{"compound": "Al₂GaScN₄", "space_group": "P4mm", "system": "+1% uniaxial strain along [001]", "method": "DFT-PBEsol", "modulus of rigidity (Hill average) [GPa]": 168.3, "Hill Young's modulus E_H [GPa]": 404.1, "C11 [GPa]": 495.6, "C12 [GPa]": 46.00, "C13 [GPa]": 148.2}
{"compound": "ZnSe", "space_group": "P6₃/mmc", "method": "DFT-PBEsol", "modulus of rigidity (Hill average) [GPa]": 11.77, "Hill Young's modulus E_H [GPa]": 33.71, "ΔE relative to the WZ phase [meV per atom]": 267.2, "Poisson's ratio (Voigt–Reuss–Hill average)": 0.433, "observed": "ZnSe (F-43m): shear modulus 28.9 GPa (polycrystal, ultrasonic pulse-echo overlap), Young's modulus 68.9 GPa; ZnSe (sphalerite, F-43m): Poisson's ratio 0.28 (CVD material)"}
{"compound": "half-Heusler InLiSi", "method": "DFT-PBEsol", "modulus of rigidity (Hill average) [GPa]": 42.64, "Hill Young's modulus E_H [GPa]": 101.7, "C11 [GPa]": 102.8, "C12 [GPa]": 31.08, "C44 [GPa]": 47.88, "Poisson's ratio (Voigt–Reuss–Hill average)": 0.192}
{"compound": "CsCl", "space_group": "F4̄3m", "method": "DFT-PBEsol", "modulus of rigidity (Hill average) [GPa]": 1.00, "Hill Young's modulus E_H [GPa]": 2.90, "ΔE relative to the CsCl-type structure [meV per atom]": 86.47, "Poisson's ratio (Voigt–Reuss–Hill average)": 0.450, "polycrystalline longitudinal elastic wave velocity v_l [km s⁻¹]": 2.095, "observed": "CsCl (CsCl type, Pm-3m): Poisson's ratio 0.265 (286 K, Hill average from single-crystal constants, ultrasonic pulse), longitudinal speed of sound 2.809 km/s (298 K, Hill average from single-crystal constants, ultrasonic pulse); CsCl (Pm-3m): shear modulus 10.1 GPa; CsCl (cubic, Pm-3m): Young's modulus 25 GPa (293 K, polycrystal average from single-crystal data)"}
{"compound": "defect chalcopyrite Al₂ZnSe₄", "system": "on the lattice of CdAl2Se4", "method": "PET-OMAD-S (machine-learned potential)", "modulus of rigidity (Hill average) [GPa]": 24.03, "Hill Young's modulus E_H [GPa]": 57.22, "C11 [GPa]": 52.74, "C12 [GPa]": 17.13, "C13 [GPa]": 21.69, "C33 [GPa]": 51.03}
{"compound": "CsCl-type RhIn", "space_group": "Pm-3m", "method": "PET-OMAD-S (machine-learned potential)", "modulus of rigidity (Hill average) [GPa]": 31.84, "Hill Young's modulus E_H [GPa]": 89.48, "C11 [GPa]": 165.1, "C12 [GPa]": 153.6, "C44 [GPa]": 80.61, "Poisson's ratio (Voigt–Reuss–Hill average)": 0.405}
{"compound": "AlBNAs", "space_group": "R3m", "system": "-1% biaxial strain in the (0001) plane", "method": "DFT-PBEsol", "modulus of rigidity (Hill average) [GPa]": 104.2, "Hill Young's modulus E_H [GPa]": 257.8, "C11 [GPa]": 357.2, "C12 [GPa]": 85.00, "C13 [GPa]": 56.71, "C33 [GPa]": 361.4}
{"compound": "rock-salt BaS", "method": "DFT-PBEsol", "modulus of rigidity (Hill average) [GPa]": 26.42, "Hill Young's modulus E_H [GPa]": 66.56, "C11 [GPa]": 104.9, "C12 [GPa]": 16.88, "C44 [GPa]": 18.53}